DFT results

rSCAN gives FeCoPt (space group C2/m) a magnetic moment of 1.70 μB per atom.
optB86b-vdW gives Sr2ZrRuO6 (space group Pmna, no. 53) a magnetic moment of 0.20 μB per atom.
r2SCAN predicts that KAg3Mn4F12 (space group Amm2, no. 38) has a magnetic moment of 0.00 μB per atom.
revTPSS predicts that MnPdNiGe (space group F-43m, no. 216) has a magnetic moment of 1.02 μB per atom.
LDA gives Ca2RuNbO6 (space group I4/m) a magnetic moment of 0.10 μB per atom.
r2SCAN predicts that Ca2CuFeO4 (space group P4/mmm) (+3.6% biaxial strain in the (001) plane) has a magnetic moment of 0.48 μB per atom.
LDA gives CdCl2-type CoCl2 (space group R-3m, no. 166) (-0.75% biaxial strain parallel to (0001)) a magnetic moment of 1.00 μB per atom.
PBEsol gives FeCoPdAu (space group Pmmm, no. 47) (+3% shear deformation between [001] and [100]) a magnetic moment of 1.27 μB per atom.
r2SCAN gives La3Cr5TiO14 (space group P321) a magnetic moment of 0.65 μB per atom.
r2SCAN gives Ag2TlVF7 (space group Imma) a magnetic moment of 0.09 μB per atom.
As measured, unstrained CoFe (Pm-3m) has a saturation moment per atom of 2.42 μB (ordered alloy). PBEsol gives CoFe (space group Cmm2, no. 35) (+3% biaxial strain parallel to (010)) a magnetic moment of 2.13 μB per atom.
PBEsol predicts that CrZrCN (space group R3m, no. 160) (-1% biaxial strain parallel to (0001)) (remark: not the ground state) has a magnetic moment of 0.52 μB per atom.
PBEsol predicts that sarcopside-type Ni3P2O8 (space group P21/c, no. 14) ([010] axis strained uniaxially by +2%) (remark: doubtful) has a magnetic moment of 0.46 μB per atom.
LDA predicts that 2H-VS2 (space group P63/mmc, no. 194) (keeping the TaS2 lattice) has a magnetic moment of 0.20 μB per atom.
PBEsol gives Cr2MnPt3Ni2 (space group Cmmm, no. 65) (remark: not the ground state; doubtful) a magnetic moment of 1.12 μB per atom.
LAK predicts that LaBi2FeO6 (space group R3, no. 146) (at p = 10 GPa) has a magnetic moment of 0.50 μB per atom.
r2SCAN predicts that BaCo2SbAsO8 (space group R3, no. 146) (keeping the BaCo2AsPO8 lattice) has a magnetic moment of 0.46 μB per atom.
r²SCAN+rVV10 gives CoNi2Al (space group R-3m, no. 166) a magnetic moment of 0.66 μB per atom.
PBE+U predicts that Eu2MgB2O6 (space group R-3m, no. 166) has a magnetic moment of 1.27 μB per atom.
In the lab, unstrained MnRuAs (P-62m) shows a saturation moment per atom of 1.32 μB (powder, saturation magnetization). LAK predicts that MnRuAs (space group P-62m) (-1.5% biaxial strain in the (0001) plane) has a magnetic moment of 1.36 μB per atom.
As measured, unstrained FeCl2 (R-3m) has a saturation moment per atom of 1.467 μB (single crystal, in a saturating field, 4.2 K, saturation magnetisation above the metamagnetic transition). PBEsol gives FeCl2 (space group C2/m) (-3% biaxial strain in the (001) plane) (remark: not the ground state) a magnetic moment of 0.00 μB per atom.
PW91 gives a nanosheet of TiVSe2Te2 (both in-plane lattice constants changed by +2%) a magnetic moment of 0.23 μB per atom.
PBE gives Cd4Mn2Se3Te3 (space group Pm) (-3.6% biaxial strain in the (001) plane) a magnetic moment of 0.83 μB per atom.
r2SCAN gives Ca2Cu3O4Cl2 (space group I4/mmm, no. 139) a magnetic moment of 0.10 μB per atom.